Compound, Symmetry, Case, Theory, Volume [Å³/atom], measured
NaZr2Cl6, P-31m, -, DFT-PBEsol, 24.4, -
Ti4W5, I4/mmm, -, optPBE-vdW, 16.4, -
Sc3Hf2N4, R-3m, -, DFT (r2SCAN), 12.9, -
Sr2HgGe, P4/mmm, P4/mmm order with 67% unlike pairs, PET-OMAD-S (machine-learned potential), 28.6, -
V5Si, Cmmm, (001) in-plane biaxial strain of +1%, DFT (r2SCAN), 13.2, -
As2SSe2, R-3m, at 4 GPa, HSE06+D3(BJ), 19.4, -
stannite Cu2ZnGeSe4, -, (100) in-plane biaxial strain of +2%, CAM-B3LYP, 22.7, unstrained Cu2ZnGeSe4 (I-42m): volume 21.73 Å³/atom (diffraction)
Cs3SbF6, R3, -, DFT-PBEsol, 23.2, -
YSc2Hf3N6, C2/m, (010) in-plane biaxial strain of +1%, PET-OMAD-S (machine-learned potential), 11.9, -
SrPd4O8, R-3m, (0001) in-plane biaxial strain of +1.5%, DFT-PBEsol, 15.0, -
Ga2Mg5Bi, I4/mmm, -, DFT-PBEsol, 21.5, -
RuNi12Ga3, P4/mmm, -, MACE-MPA-0 (machine-learned potential), 11.5, -
SrCaB4C4, P4/mcc, -, PET-OMAD-S (machine-learned potential), 11.0, -
Sb2O3, P21/m, at 8 GPa, PET-OMat-S+D3(BJ) (machine-learned potential), 14.4, Sb2O3 (Fd-3m) at ambient pressure: volume 17.34 Å³/atom (diffraction)
Ti6MoFe, I4/mmm, +0.75% strain applied along the [001] axis, PET-OMat-S (machine-learned potential), 15.9, -
FeCo8, I4/mmm, +2% strain applied along the [100] axis, EAM (force field), 11.3, -